Calculated properties

Within GFN1-xTB (tight binding), CdPb4Te5 (I4/mmm) is found to have an average volume per atom of 30.0 Å³/atom.
Ba4Ta2O9 (P63/m) (+2.4% uniaxial strain along [1-100]) was studied in DFT (r2SCAN), where its average volume per atom equals 17.9 Å³/atom. In experiments on unstrained Ba4Ta2O9 (P63/m), the volume is 17.83 Å³/atom (diffraction).
CoNbTa2W6 (Amm2) was studied in MACE-MPA-0 (machine-learned potential), where its average volume per atom equals 16.2 Å³/atom.
NiZn7 (Fm-3m) was studied in SCAN+rVV10, where its average volume per atom equals 12.8 Å³/atom.
Within DFT (r2SCAN), CaCu2Sn2 (I4/mmm) is found to have an average volume per atom of 21.3 Å³/atom.
Within DFT (PBEsol), As4In4SZn (R3m) is found to have an average volume per atom of 26.6 Å³/atom.
Within DFT (PBEsol), PbHg3Te4 (I-42m) is found to have an average volume per atom of 37.4 Å³/atom.
Within MEAM (force field), Mn3Ni5 (Cmmm) (-1% uniaxial strain along [010]) (remark: doubtful: it relaxed to a cell whose proportions differ from the given one's by over 8%) is found to have an average volume per atom of 11.5 Å³/atom.
CoFePt4 (P21/m) was studied in EAM (force field), where its average volume per atom equals 13.5 Å³/atom.
Al6AsN5 (R3) (+1% biaxial strain in the (0001) plane) was studied in SevenNet-l3i5 (machine-learned potential), where its average volume per atom equals 12.4 Å³/atom.
Within MACE-MPA-0 (machine-learned potential), AlCaMgSn2 (I-4m2) is found to have an average volume per atom of 26.5 Å³/atom.
H7SrTa (P21/m) was studied in DFT (PBEsol), where its average volume per atom equals 9.5 Å³/atom.